MgZnO2 [P-6m2] (+2.4% uniaxial strain along [1-100], other dimensions held) was studied in HSE06 hybrid DFT, where its calculated smallest direct gap equals 3.671 eV. As measured, MgZnO2 (alloy, P63mc) has a band gap of 4.5 eV (film).
Within mTASK, MgZnSe2 [I-42d] is found to have a calculated band gap of 4.24 eV.
AgHg2InSe4 [I-42m] was studied in PET-MAD-S 1.6 (machine-learned potential), where its bulk modulus equals 47 GPa.
Lu2RuNi3 [R-3m] was studied in r2SCAN meta-GGA, where its volume equals 15.0 Å³ per atom.
Within PBEsol+D3(BJ), In5AsSb4 [I-4] is found to have a formation energy of -0.02 eV per atom.
Within r2SCAN meta-GGA, Zr3Pt3GeSi2 [Imm2] is found to have a hole mass (harmonic mean over directions) of 0.421 m_e and a highest zone-centre vibration of the computed cell of 317.1 cm⁻¹.
Within HSE06 hybrid DFT, Rh2ZnAl [Fm-3m] (under uniaxial strain of +1% in the [001] direction) (remark: without LO-TO splitting) is found to have a highest zone-center phonon frequency of 299 cm⁻¹.
HfTa2MoO6 [R3] was studied in DFT (PBEsol), where its spin polarisation near the Fermi level equals 5.45 %.
Cd4SnSiO8 [I-4] was studied in r2SCAN meta-GGA, where its hole mass (harmonic mean over directions) equals 2.203 m_e.
SiGe [Amm2] (+1.5% shear, axes [100] and [001]) was studied in HSE06 hybrid DFT, where its calculated smallest direct gap equals 1.081 eV, its energy relative to the unstrained cell equals 1.130 meV/atom and its shear stress equals 1.127 GPa.
Within DFT (PBEsol), hafnon (hafnium silicate) (ε_biax = +1% in the (001) plane) is found to have a volume of 10.9 Å³ per atom. In the lab, unstrained HfSiO4 (I41/amd) shows a volume of 10.73 Å³/atom (diffraction).
Within PBEsol+D3(BJ), CdMg3SeTe3 [Amm2] is found to have a mean electron effective mass of 0.15 electron masses.
Within MVS, RhAl3S6 [R-3] is found to have a calculated smallest direct gap of 1.306 eV.
Within SevenNet-0 (machine-learned potential), MgInCl3 [Pm-3m] is found to have a volume of 25.1 Å³ per atom.
Within MS2, W3Te4 [P6_3/m] (under uniaxial strain of +3% in the [1-100] direction) is found to have a volume of 23.3 Å³ per atom.
Within r²SCAN+D3(BJ), ZrPt3S8 [P-3m1] is found to have a calculated smallest direct gap of 1.093 eV.
Ti2Pd2LiAg [Amm2] was studied in DFT-LDA, where its volume equals 14.7 Å³ per atom.
HfCd [P4/nmm] was studied in r2SCAN meta-GGA, where its resistivity at 300 K equals 17.3 μΩ cm.
CaZrIr [P4/nmm] was studied in SOGGA11, where its density of states within about 0.2 eV of the Fermi level equals 1.099 states/eV per atom.
Within DFT (PBEsol), ZrPbTeSe6 [Cm] is found to have a mean distance from Pb to its 6 nearest neighbours of 2.899 Å and a mean distance from Zr to its 6 nearest neighbours of 2.687 Å.
Within DFT-LDA, GaAl2P3 [Imm2] (+1% uniaxial strain along [100]) is found to have a calculated band gap of 1.47 eV.
CuHg2GaS4 [I-42m] was studied in r2SCAN meta-GGA, where its volume equals 22.1 Å³ per atom.
Within r2SCAN meta-GGA, PtNiAl2 [P4/mmm] is found to have a formation energy of -0.83 eV per atom.
Si10GeC [Cm] was studied in PET-OMat-S (machine-learned potential), where its longitudinal speed of sound in a polycrystal equals 7.939 km/s, its transverse speed of sound in a polycrystal equals 4.713 km/s and its elastic Debye temperature equals 585.3 K.